First-principles data

1. PdNiGe (space group P63/mmc, hexagonal): rev-vdW-DF2 (remark: doubtful: it includes the strain energy of another functional's geometry) formation energy from the elements -0.21 eV per atom
2. La7Rh3 (space group P63mc, hexagonal): LDA (remark: doubtful: it includes the strain energy of another functional's geometry) formation energy from the elements -0.46 eV per atom
3. MnPd2 (space group Pnma, orthorhombic), +1.5% [001] uniaxial strain: PBE DOS near EF (about ±0.4 eV) 0.550 states/eV per atom, maximum local spin moment 3.697 μB; vs measured: unstrained MnPd2 (orthorhombic, Pnma): ordered moment 4 μB (powder, for Mn, sample with 32 at% Mn, neutron diffraction)
4. RbYCr2O6 (space group P4/mmm, tetragonal), -3.6% [100] uniaxial strain: r2SCAN total DOS at the Fermi energy 0.409 states/eV per atom, degree of spin polarisation around EF 100 %, maximum local spin moment 1.729 μB
5. VReS2Te2 (space group P-6m2, hexagonal), biaxial ε∥ = +3%, (0001) plane: PBE+D3(BJ) cell length a 3.359 Å, cell parameter along the c axis 12.04 Å, crystal density 7.857 g cm⁻³, ⟨dNN⟩ 2.550 Å, shortest V–neighbor distance in the first coordination shell 2.393 Å, longest V–neighbour distance in the first coordination sphere 2.393 Å
6. Yb2SO (space group P4/mmm, tetragonal): PBE (remark: 4f levels left out) hole effective mass (harmonic mean over directions) 0.581 m₀
7. PbGe3 (space group R3m, rhombohedral): PBEsol mean atomic volume 27.1 Å³ per atom
8. LaHf2Zr (space group Pmm2, orthorhombic): PET-OMat-S (machine-learned potential) formation energy from the elements 0.21 eV per atom
9. HfSi2 (space group P6/mmm, hexagonal): SCAN (remark: doubtful: it includes the strain energy of another functional's geometry) energy relative to the Cmcm phase 455.2 meV atom⁻¹
10. BaCaHfZrO6 (space group Pmmm, orthorhombic), 9 GPa: PBE0@PBE theoretical minimum direct band gap 6.137 eV
11. CdZnSe2 (space group P63mc, hexagonal), biaxial ε∥ = -3%, (0001) plane: vdW-DF-C09 electron effective mass m* 0.08 m₀
12. Mn4N (space group Pm-3m, cubic): PW91 (remark: doubtful) mean atomic volume 10.5 Å³ per atom; vs measured: volume 11.57 Å³/atom (diffraction)